Calculated properties

MgGe5O6, free-standing 2D crystal | r²SCAN (remark: doubtful) | CBM depth below vacuum 3.05 eV
hexagonal-diamond Ge (11-20) surface (space group P6_3/mmc), hydrogen-terminated film, 12.0 Å thick | r²SCAN | CBM depth below vacuum 3.37 eV
scheelite HfGeO4 (001) surface, 5.3-Å-thick slab | r²SCAN | CBM depth below vacuum 3.61 eV
ordered Ga0.2Al0.8As (100) surface (space group I-4), 4.5-Å-thick slab | GGA-PBEsol | CBM depth below vacuum 4.61 eV
α-NaS (space group P-62m), (10-10) surface, 4.4 Å film | GGA-PBEsol | CBM depth below vacuum 2.41 eV
ordered InSe0.5S0.5 (100) surface (space group Pmn2_1), 4.1-Å-thick slab | DFT-LDA | CBM depth below vacuum 4.70 eV
2H-SnS2 (space group P-3m1), free-standing 2D crystal, 3L | PBE+D3(BJ) | CBM depth below vacuum 5.25 eV; vs experiment: SnS2 (P-3m1): electron affinity 4.2 eV
In3GaN4 (space group R3m), (11-20) surface, 3.4 Å film | GGA-PBEsol | CBM depth below vacuum 4.26 eV
InGaS3 (space group Cc), (010) surface, 6.7 Å film | HSE06@PBE | CBM depth below vacuum 4.46 eV
SnSb2Te4 (space group R-3m), free-standing 2D crystal, 2L | rev-vdW-DF2 | CBM depth below vacuum 4.52 eV
zinc-blende GaP (110) surface (space group F-43m), 7.7-Å-thick slab | HSE06@PBE | CBM depth below vacuum 3.93 eV; vs experiment: electron affinity 3.74 eV ((110) face, photoemission ionisation energy less the band gap)
BiSbSeTe2, free-standing 2D crystal | GGA-PBE | CBM depth below vacuum 4.49 eV
rosiaite-type SrSb2O6 (10-11) surface, 10.5-Å-thick slab | GGA-PBEsol | CBM depth below vacuum 4.74 eV
NaMoO2 (11-20) surface (space group R-3m), 5.7-Å-thick slab | r²SCAN | CBM depth below vacuum 1.83 eV
vacancy-ordered double perovskite Rb2SnBr6 (111) surface, 18.4-Å-thick slab | GGA-PBEsol | CBM depth below vacuum 4.99 eV
ordered Zr0.5Ti0.5S3, free-standing 2D crystal | GGA-PBEsol (remark: doubtful) | CBM depth below vacuum 5.22 eV
MgCd2ZnS4 (space group P3m1), (11-20) surface, 8.0 Å film | revPBE+D3(BJ) | CBM depth below vacuum 3.72 eV
ordered WS1.5Se0.5 (space group Cm), free-standing 2D crystal, 3L | GGA-PBEsol (remark: doubtful) | CBM depth below vacuum 4.74 eV
NaBiSe2 (001) surface (space group Fd-3m), 6.0-Å-thick slab | GGA-PBE | CBM depth below vacuum 3.26 eV
SiP, free-standing 2D crystal | AM05 | CBM depth below vacuum 3.87 eV
ordered Sn0.5Ge0.5O2 (010) surface (space group Cmmm), 13.3-Å-thick slab | HSE06@PBE | CBM depth below vacuum 6.52 eV
HfPtS2Se2 (space group Pm), free-standing 2D crystal, layer number N = 1 | r²SCAN (remark: doubtful) | CBM depth below vacuum 5.22 eV
Tl2O (space group R-3m), free-standing 2D crystal, 4L | PBE+D3 | CBM depth below vacuum 3.77 eV
ordered InSbTe2.5Se0.5, free-standing 2D crystal | r²SCAN (remark: doubtful) | CBM depth below vacuum 4.95 eV
BPC2 (110) surface (space group P222_1), 14.3-Å-thick slab | vdW-DF-cx | CBM depth below vacuum 4.70 eV
alpha-quartz GeO2 (0001) surface (space group P3_121), 5.8-Å-thick slab | GGA-PBE | CBM depth below vacuum 6.27 eV
Pb2CdS2Se (10-10) surface (space group P-3m1), 3.6-Å-thick slab | GGA-PBEsol | CBM depth below vacuum 4.06 eV
Ag3PS4 (100) surface (space group Pmn2_1), 15.1-Å-thick slab | GGA-PBEsol | CBM depth below vacuum 3.98 eV
Ga3As2Sb (space group Imm2), (010) surface, 6.3 Å film | DFT-LDA | CBM depth below vacuum 4.72 eV
orthorhombic GeSe, free-standing 2D crystal, layer number N = 1 | HSE | CBM depth below vacuum 3.20 eV; vs experiment: GeSe (Pnma): electron affinity 4.27 eV (ionisation energy less the band gap)
zinc-blende AlAs (space group F-43m), (110) surface, 10.0 Å film | GGA-PBEsol | CBM depth below vacuum 4.67 eV; vs experiment: AlAs (F-43m): electron affinity 3.5 eV (300 K)
wurtzite CdTe (10-10) surface (space group P6_3mc), 12.1-Å-thick slab | PW91 | CBM depth below vacuum 4.13 eV; vs experiment: CdTe (F-43m): electron affinity 4.28 eV (p-type)